Computed values

* In₃As₂Sb [Imm2, orthorhombic], uniaxial [100] strain of -3%: PBE lattice constant a 4.351 Å, lattice constant b 13.46 Å, lattice constant c 6.425 Å, density 5.440 g/cm³, mean distance to the nearest neighbour 2.704 Å, shortest distance from Sb to its first shell of neighbours 2.815 Å
* MnZnAg₂F₇ [Imma, orthorhombic]: PBE+U lattice constant a 7.422 Å, lattice constant b 10.59 Å, lattice constant c 7.937 Å; vs measured: a = 7.408 Å (on the paper's own axes)
* AlGa₄InN₆ [Cm, monoclinic], uniaxial [100] strain of +2%: LDA lattice constant a 12.05 Å, lattice constant b 3.183 Å, lattice constant c 7.578 Å, density 5.983 g/cm³, mean distance to the nearest neighbour 1.933 Å, shortest distance from In to its first shell of neighbours 2.088 Å
* BiGaNi₂ [Pmn2₁, orthorhombic], uniaxial [001] strain of +1.5%: PBE lattice constant a 4.032 Å, lattice constant b 6.191 Å, lattice constant c 5.249 Å, density 10.04 g/cm³, mean distance to the nearest neighbour 2.541 Å, shortest distance from Bi to its first shell of neighbours 2.765 Å
* BaPt5 [P6/mmm], +0.75% biaxial strain in the (0001) plane: r2SCAN lattice constant a 5.625 Å, lattice constant c 4.287 Å, density 15.73 g/cm³, mean distance to the nearest neighbour 2.782 Å, shortest distance from Pt to its first shell of neighbours 2.689 Å, longest distance from Pt to its first shell of neighbours 2.813 Å; vs measured: unstrained BaPt5 (CaCu5 type, P6/mmm): a = 5.505, c = 4.337 Å (X-ray powder diffraction), density = 16.21 g/cm³ (X-ray density, X-ray powder diffraction)
* TiVAs4 [Pnnm]: PBE lattice constant a 8.801 Å, lattice constant b 13.39 Å, lattice constant c 3.419 Å
* SnVS₄ [P3m1, trigonal]: PBE+D3(BJ) lattice constant a 3.473 Å, lattice constant c 11.40 Å, density 4.152 g/cm³, mean distance to the nearest neighbour 2.470 Å
* PbAs₂S₄ [Pnma, orthorhombic], 2 GPa: PBE lattice constant a 9.054 Å, lattice constant b 3.728 Å, lattice constant c 18.10 Å, density 5.277 g/cm³, mean distance to the nearest neighbour 2.444 Å, shortest distance from S to its first shell of neighbours 2.293 Å; vs measured: PbAs2S4 (Pnma): a = 7.89, b = 4.19, c = 19.62 Å (diffraction, on the paper's own axes); PbAs2S4 (sartorite, P21/c) at ambient pressure: density = 5.05 g/cm³ (measured specific gravity)
* In₈CoY₂ [P4/mmm, tetragonal]: PBE lattice constant a 4.605 Å, lattice constant c 12.21 Å
* Nb₂Hf₃C₅ [R-3m, rhombohedral], 5 GPa: r2SCAN lattice constant a 3.212 Å, lattice constant c 39.41 Å, density 11.05 g/cm³, mean distance to the nearest neighbour 2.263 Å, shortest distance from C to its first shell of neighbours 2.248 Å, longest distance from C to its first shell of neighbours 2.294 Å
* FeRuTi₂O₆ [R3, rhombohedral]: PBEsol lattice constant a 4.781 Å, lattice constant c 14.50 Å, density 6.051 g/cm³, mean distance to the nearest neighbour 1.934 Å, shortest distance from Ru to its first shell of neighbours 2.032 Å, longest distance from Ru to its first shell of neighbours 2.085 Å
* Ge₂ZrSnO₆ [P4/mmm, tetragonal], 8 GPa: r2SCAN lattice constant a 4.019 Å, lattice constant c 7.973 Å, density 5.819 g/cm³, mean distance to the nearest neighbour 2.153 Å, mean distance from the Ge site to its 12 nearest neighbours 2.834 Å
* GaFeCs₂S₄ [C2, monoclinic], (001) plane strained biaxially by -3%: LDA lattice constant a 6.970 Å, lattice constant b 11.39 Å, lattice constant c 5.684 Å, density 4.139 g/cm³, mean distance to the nearest neighbour 2.526 Å, shortest distance from S to its first shell of neighbours 2.228 Å
* ordered Al₀.₅In₀.₅GaS₃ [R3, rhombohedral]: PBEsol lattice constant a 6.224 Å, lattice constant c 16.80 Å, density 4.186 g/cm³, mean distance to the nearest neighbour 2.412 Å, shortest distance from In to its first shell of neighbours 2.523 Å, longest distance from In to its first shell of neighbours 2.687 Å
* ordered Ga₀.₅Al₀.₅P [R3m, rhombohedral], 0.5 GPa: PBE lattice constant a 3.886 Å, lattice constant c 19.03 Å, density 3.175 g/cm³, mean distance to the nearest neighbour 2.378 Å, mean distance from the P site to its 4 nearest neighbours 2.379 Å
* ordered Ta₀.₅Nb₀.₅O₂ [Cmmm, orthorhombic]: PBEsol lattice constant a 6.977 Å, lattice constant b 6.984 Å, lattice constant c 2.874 Å, density 8.011 g/cm³, mean distance to the nearest neighbour 2.011 Å
* orthorhombic tridymite (silica) [C222₁, orthorhombic], (100) plane strained biaxially by -2.4%: PBEsol lattice constant a 4.943 Å, lattice constant b 8.662 Å, lattice constant c 8.118 Å, density 2.296 g/cm³, mean distance to the nearest neighbour 1.613 Å, shortest distance from Si to its first shell of neighbours 1.605 Å; vs measured: SiO2 (C2221): a = 5.034, b = 8.755, c = 8.212 Å (diffraction, on the paper's own axes); unstrained SiO2 (α-tridymite, C2221): density = 2.26 g/cm³ (natural mineral)
* ScYTi₂O₆ [P3m1, trigonal], 4.5 GPa: PBE lattice constant a 3.403 Å, lattice constant c 11.04 Å, density 4.883 g/cm³, mean distance to the nearest neighbour 2.100 Å, shortest distance from Ti to its first shell of neighbours 1.998 Å, longest distance from Ti to its first shell of neighbours 2.062 Å
* SnHfS₂Se₂ [Pm, monoclinic], uniaxial [001] strain of +1%: PBE+D3(BJ) lattice constant a 5.967 Å, lattice constant b 3.660 Å, lattice constant c 6.607 Å, density 5.977 g/cm³, mean distance to the nearest neighbour 2.580 Å, shortest distance from Hf to its first shell of neighbours 2.493 Å
* Co₂Li₃Na₁₁O₉ [P3, trigonal]: PBE+U lattice constant a 6.593 Å, lattice constant c 8.939 Å
* Ta₄HfC₂N₃ [R3m, rhombohedral], 8 GPa: PBEsol lattice constant a 3.106 Å, lattice constant c 38.23 Å, density 15.10 g/cm³, mean distance to the nearest neighbour 2.180 Å, mean distance from the Ta site to its 6 nearest neighbours 2.192 Å
* BaTeSe [Fmmm, orthorhombic], (010) plane strained biaxially by +0.5%: PBEsol lattice constant a 8.831 Å, lattice constant b 9.555 Å, lattice constant c 9.790 Å, density 5.530 g/cm³, mean distance to the nearest neighbour 2.885 Å, shortest distance from Te to its first shell of neighbours 2.762 Å
* hexagonal sodium carbonate, (0001) plane strained biaxially by +1.5%: PBE lattice constant a 5.352 Å, lattice constant c 6.248 Å, density 2.271 g/cm³, mean distance to the nearest neighbour 1.710 Å, shortest distance from C to its first shell of neighbours 1.299 Å, longest distance from C to its first shell of neighbours 1.299 Å; vs measured: unstrained Na2CO3 (monoclinic, C2/m): density = 2.533 g/cm³ (293 K); unstrained Na2CO3 (α, Na2SO4(I) type, P63/mmc): a = 5.22, c = 6.75 Å (high-temperature hexagonal phase)
* CaTl2Si2 [P4mm], +0.5% biaxial strain in the (110) plane: PBEsol lattice constant a 4.489 Å, lattice constant c 7.129 Å, density 5.837 g/cm³, mean distance to the nearest neighbour 2.836 Å, shortest distance from Si to its first shell of neighbours 2.747 Å, longest distance from Si to its first shell of neighbours 3.249 Å
* GeSn₅ [P3m1, trigonal]: PBEsol lattice constant a 4.523 Å, lattice constant c 11.11 Å, density 5.622 g/cm³, mean distance to the nearest neighbour 2.738 Å, shortest distance from Ge to its first shell of neighbours 2.652 Å, longest distance from Ge to its first shell of neighbours 2.730 Å
* TaCoS₄ [P-6m2, hexagonal], 0.5 GPa: rev-vdW-DF2 lattice constant a 3.279 Å, lattice constant c 11.27 Å, density 5.824 g/cm³, mean distance to the nearest neighbour 2.359 Å, mean distance from the Co site to its 6 nearest neighbours 2.251 Å
* CuCeCaO₄ [Aem2, orthorhombic], (001) plane strained biaxially by +0.5%: LDA lattice constant a 5.491 Å, lattice constant b 5.115 Å, lattice constant c 11.95 Å, density 6.089 g/cm³, mean distance to the nearest neighbour 2.033 Å, shortest distance from Ca to its first shell of neighbours 2.204 Å
* Sn₅Ge₇ [P3, trigonal]: PBE lattice constant a 7.488 Å, lattice constant c 7.136 Å, density 5.280 g/cm³, mean distance to the nearest neighbour 2.600 Å
* hafnium ditelluride (HfTe₂) [P-3m1, trigonal]: PBE+D3(BJ) lattice constant a 3.882 Å, lattice constant c 6.560 Å, density 8.411 g/cm³, mean distance to the nearest neighbour 2.870 Å; vs measured: a = 3.95, c = 6.66 Å (hexagonal)
* rhombohedral bismuth ferrite [R3c, rhombohedral], (0001) plane strained biaxially by +3%: PBEsol lattice constant a 5.711 Å, lattice constant c 13.32 Å, density 8.283 g/cm³, mean distance to the nearest neighbour 2.026 Å, shortest distance from Bi to its first shell of neighbours 2.295 Å, longest distance from Bi to its first shell of neighbours 2.507 Å; vs measured: unstrained BiFeO3 (rhombohedral R3c): density = 8.33 g/cm³ (powder, X-ray density, XRD Rietveld); unstrained BiFeO3 (R3c): a = 5.572, c = 13.853 Å (295 K, X-ray powder diffraction)
* AlGa₂ScO₆ [R3, rhombohedral], uniaxial [0001] strain of +1.2%: PBEsol lattice constant a 5.029 Å, lattice constant c 13.57 Å, density 5.152 g/cm³, mean distance to the nearest neighbour 1.926 Å, shortest distance from Sc to its first shell of neighbours 2.027 Å, longest distance from Sc to its first shell of neighbours 2.185 Å
* Co3O4 [Fd-3m]: PBE (remark: doubtful) lattice constant a 8.033 Å, density 6.171 g/cm³, mean distance to the nearest neighbour 1.892 Å, shortest distance from O to its first shell of neighbours 1.876 Å, longest distance from O to its first shell of neighbours 1.932 Å; vs measured: a = 8.11 Å (spinel), density = 6.07 g/cm³ (288 to 298 K)